First-principles data

Compound  Space group  System  Functional  Remark  Result  experiment
orthorhombic B2PAs  Pmc2_1, No. 26  -  MN12-SX  -  theoretical minimum direct energy gap 1.681 eV  -
orthorhombic ordered ZnS0.75Se0.25  Pmm2, No. 25  -  HISS  -  theoretical electronic band gap 3.46 eV  -
orthorhombic Ba2AlInO5  Fmm2, No. 42  -  PBEsol+D3  -  formation enthalpy -2.63 eV per atom  -
MoSi2-type Ti2Pd  -  -  r2SCAN  -  atomic volume 15.9 A^3/atom  volume 16.00 Å³/atom (diffraction)
orthorhombic Rh3Pd3Zn3InGa2  Cmm2, No. 35  at a pressure of 2 GPa  PBEsol  -  min. optical phonon freq. at Γ (imag. as negative) 59.63 cm-1  -
orthorhombic PdGa3  Cmcm, No. 63  -  PET-OMat-S (machine-learned potential)  -  atomic volume 17.9 A^3/atom  -
tetragonal Ni2WCu  P4/mmm, No. 123  -  rMS-RPBEl  -  theoretical electronic band gap 0.00 eV  -
orthorhombic Sc2Ru2Al  Immm, No. 71  biaxially strained by -0.8% in the (001) plane  r2SCAN  -  density of electronic states g(E) within roughly 0.2 eV on either side of the Fermi level 0.663 states/eV per atom; E_strained − E_unstrained 1.978 meV per atom; mean biaxial stress (tension positive) -2.166 GPa  -
orthorhombic Ga2AlAsSb2  Imm2, No. 44  -  PBEsol  -  bulk modulus B 58 GPa  -
monoclinic CuP2 (copper diphosphide)  P2_1/c, No. 14  -  PET-MAD-S 1.6 (machine-learned potential)  -  formation enthalpy -0.16 eV per atom  formation enthalpy -121 kJ/mol (298.15 K)
orthorhombic ordered PbSnS0.5Se1.5  Pmm2, No. 25  -  r2SCAN  -  min. optical phonon freq. at Γ (imag. as negative) -110.1 cm-1  -
orthorhombic LaNi2Ga5  Immm, No. 71  -  PBEsol  -  transverse acoustic velocity vT in polycrystalline form 2.692 km/s; Debye temperature ΘD from the average sound velocity 350.4 K  -
monoclinic ordered Sr2ZnSb0.5As0.5Bi  Cm, No. 8  -  r2SCAN  -  atomic volume 32.5 A^3/atom  -
orthorhombic ordered ScP0.25As0.75  Cmmm, No. 65  -1.5% axial strain in the [010] direction  r2SCAN-L  -  density of electronic states g(E) within roughly 0.2 eV on either side of the Fermi level 0.116 states/eV per atom  -
cubic HfMnIrRh  F-43m, No. 216  -  PET-OMat-S (machine-learned potential)  without LO-TO splitting  highest-frequency Γ mode without LO–TO splitting 195 cm-1  -
monoclinic ordered In0.5Ga0.5As0.25Sb0.5P0.25  Pm, No. 6  -  r2SCAN  -  mass density 5.353 g/cm³; mean NN distance 2.546 angstrom; a 7.081 angstrom; b 4.236 angstrom; cell parameter along the c axis 7.430 angstrom; lattice angle β of the conventional cell 90.09 deg  -
monoclinic ZrS2Br2  C2/m, No. 12  -  LDA  without LO-TO splitting  highest-frequency Γ mode without LO–TO splitting 534 cm-1  -
rhombohedral In3Al2N2P3  R3m, No. 160  -1.2% axial strain in the [1-100] direction  r2SCAN+D4  -  E_strained − E_unstrained 0.893 meV per atom; σ (uniaxial, tension positive) -1.371 GPa  -
tetragonal BeO (beryllium oxide)  P4_2/mnm, No. 136  uniaxial strain ∥ [001]: +1%, transverse dimensions constant  HSE06+BSE  -  Eb (lowest direct exciton) 0.733 eV; 589 nm refractive index with excitonic contributions included 1.756  unstrained BeO (hexagonal, P63mc): refractive index 1.719 (293 K); unstrained BeO (wurtzite, P63mc): exciton binding energy 175 meV
rhombohedral Mg7Se3Te4  R3m, No. 160  -  PET-MAD-S 1.6 (machine-learned potential)  -  polycrystalline shear modulus in the Voigt-Reuss-Hill approximation 14.87 GPa; polycrystalline Young's modulus (Hill) 39.69 GPa; elastic stiffness coefficient c11 64.22 GPa; elastic stiffness coefficient c12 29.07 GPa; elastic stiffness coefficient c13 25.74 GPa; elastic stiffness coefficient c33 69.57 GPa  -
tetragonal Ga2Al  P4/mmm, No. 123  -  WC  doubtful  density of electronic states g(E) within roughly 0.2 eV on either side of the Fermi level 0.404 states/eV per atom  -
tetragonal ordered LiIn0.5Ga0.5O2  I-4, No. 82  -  MACE-MPA-0 (machine-learned potential)  -  polycrystalline shear modulus in the Voigt-Reuss-Hill approximation 39.32 GPa; polycrystalline Young's modulus (Hill) 101.8 GPa; elastic stiffness coefficient c11 105.2 GPa; elastic stiffness coefficient c12 64.07 GPa; elastic stiffness coefficient c13 72.70 GPa; elastic stiffness coefficient c33 119.8 GPa  -
cubic Mn2CoAl  F-43m, No. 216  -  PBEsol+DMFT  -  maximum long-time d-shell magnetic moment in the paramagnetic phase 3.168 μB; maximum equal-time d-shell moment 3.422 μB  -
3R-NbSe2  R3m  -  r2SCAN+rVV10  -  theoretical electronic band gap 0.00 eV  NbSe2 (P63/mmc): band gap 0 eV (a metal, no gap)